Within PET-OMat-S (machine-learned potential), V2WTa [Fm-3m] is found to have a longitudinal speed of sound in a polycrystal of 4.339 km/s, a transverse speed of sound in a polycrystal of 1.511 km/s and an elastic Debye temperature of 206.3 K.

L12 Cu<sub>3</sub>Pd (on the lattice of AuCu3) was studied in EAM (force field), where its longitudinal speed of sound in a polycrystal equals 3.894 km/s, its transverse speed of sound in a polycrystal equals 1.557 km/s and its elastic Debye temperature equals 222.3 K. In the lab, unstrained Cu3Pd (Fm-3m) shows a Debye temperature of 323 K (calorimetric, disordered).

Cd<sub>3</sub>S<sub>4</sub>Zn [P-43m] (on the lattice of Cd3ZnSe4) was studied in SevenNet-0 (machine-learned potential), where its longitudinal speed of sound in a polycrystal equals 3.481 km/s, its transverse speed of sound in a polycrystal equals 2.053 km/s and its elastic Debye temperature equals 222.2 K.

AlO<sub>3</sub>V [Pm-3m] was studied in PET-OMat-S (machine-learned potential), where its longitudinal speed of sound in a polycrystal equals 8.507 km/s, its transverse speed of sound in a polycrystal equals 4.577 km/s and its elastic Debye temperature equals 714.5 K.

aluminium nitride (AlN) was studied in DFT-PBE, where its longitudinal speed of sound in a polycrystal equals 10.54 km/s, its transverse speed of sound in a polycrystal equals 6.119 km/s and its elastic Debye temperature equals 917.2 K. When AlN (P63mc) is measured, the longitudinal speed of sound is 11 km/s, the transverse speed of sound is 6333 m/s (wurtzite) and the Debye temperature is 962 K (wurtzite, for T < 300 K).

Within SevenNet-0 (machine-learned potential), Heusler TiCo2Sn [Fm-3m] is found to have a longitudinal speed of sound in a polycrystal of 4.686 km/s, a transverse speed of sound in a polycrystal of 1.339 km/s and an elastic Debye temperature of 188.1 K.

Rh3Ge [Pm-3m] (on the lattice of Pd3Ge) was studied in PET-OMat-S (machine-learned potential), where its longitudinal speed of sound in a polycrystal equals 4.780 km/s, its transverse speed of sound in a polycrystal equals 2.444 km/s and its elastic Debye temperature equals 329.2 K.

CsCl-type LiPd [Pm-3m] was studied in MACE-MPA-0 (machine-learned potential), where its longitudinal speed of sound in a polycrystal equals 3.839 km/s, its transverse speed of sound in a polycrystal equals 2.111 km/s and its elastic Debye temperature equals 294.4 K.

Be<sub>5</sub>Pt [F-43m] was studied in DFT-PBE, where its longitudinal speed of sound in a polycrystal equals 7.161 km/s, its transverse speed of sound in a polycrystal equals 4.640 km/s and its elastic Debye temperature equals 732.1 K.

Ca6BiSiN2 [Fm-3m] was studied in MACE-MPA-0 (machine-learned potential), where its longitudinal speed of sound in a polycrystal equals 5.072 km/s, its transverse speed of sound in a polycrystal equals 3.071 km/s and its elastic Debye temperature equals 351.7 K.

rock-salt SiC [Fm-3m] was studied in PET-OMAD-S (machine-learned potential), where its longitudinal speed of sound in a polycrystal equals 12.54 km/s, its transverse speed of sound in a polycrystal equals 8.365 km/s and its elastic Debye temperature equals 1349 K. Experiment gives SiC (3C, F-43m) a Debye temperature of 1200 K (quoted as acoustic-phonon Debye temperature, approximate). Experiment gives SiC (phase not stated) a longitudinal speed of sound of 11.94 km/s (typical polycrystalline ceramic, density 3.16 g/cm3) and a transverse speed of sound of 7485 m/s (ceramic).

Within DFT-PBEsol, Al<sub>2</sub>Sc [Fd-3m] (on the lattice of ErAl2) is found to have a longitudinal speed of sound in a polycrystal of 6.816 km/s, a transverse speed of sound in a polycrystal of 4.342 km/s and an elastic Debye temperature of 526.1 K.

Within DFT-PBE, lead monotelluride (PbTe) [Fm-3m] (at 4 GPa) is found to have a longitudinal speed of sound in a polycrystal of 3.327 km/s, a transverse speed of sound in a polycrystal of 1.847 km/s and an elastic Debye temperature of 192.3 K. In experiments on PbTe (NaCl type, Fm-3m) at ambient pressure, the longitudinal speed of sound is 2900 m/s. In experiments on PbTe (rock salt, Fm-3m) at ambient pressure, the Debye temperature is 130 K (300 K). In experiments on PbTe (rock-salt, Fm-3m) at ambient pressure, the transverse speed of sound is 1610 m/s (ultrasonic).

Within DFT-PBE, zinc-blende GaP [F-43m] is found to have a longitudinal speed of sound in a polycrystal of 6.009 km/s, a transverse speed of sound in a polycrystal of 3.572 km/s and an elastic Debye temperature of 427.9 K. Experimentally, it has a longitudinal speed of sound of 6.32 km/s (298 K), a transverse speed of sound of 3.75 km/s and a Debye temperature of 445 K (zincblende).

Within PET-MAD-S 1.6 (machine-learned potential), Ti4C3N [Pm-3m] (on the lattice of Hf4C3N) is found to have a longitudinal speed of sound in a polycrystal of 8.143 km/s, a transverse speed of sound in a polycrystal of 5.269 km/s and an elastic Debye temperature of 746.4 K.

cubic barium metastannate [Pm-3m] (started as Pm-3m) was studied in DFT-PBE (remark: doubtful), where its longitudinal speed of sound in a polycrystal equals 5.911 km/s, its transverse speed of sound in a polycrystal equals 3.588 km/s and its elastic Debye temperature equals 477.9 K. Experiment gives BaSnO3 (Pm-3m) a longitudinal speed of sound of 6.37 km/s (at 95% of full density, at room temperature, by ultrasonic pulse-echo, on a polycrystal), a transverse speed of sound of 3814 m/s (cubic, ceramic, ultrasonic pulse-echo) and a Debye temperature of 497 K (single crystal, calorimetric, flux-grown, undoped).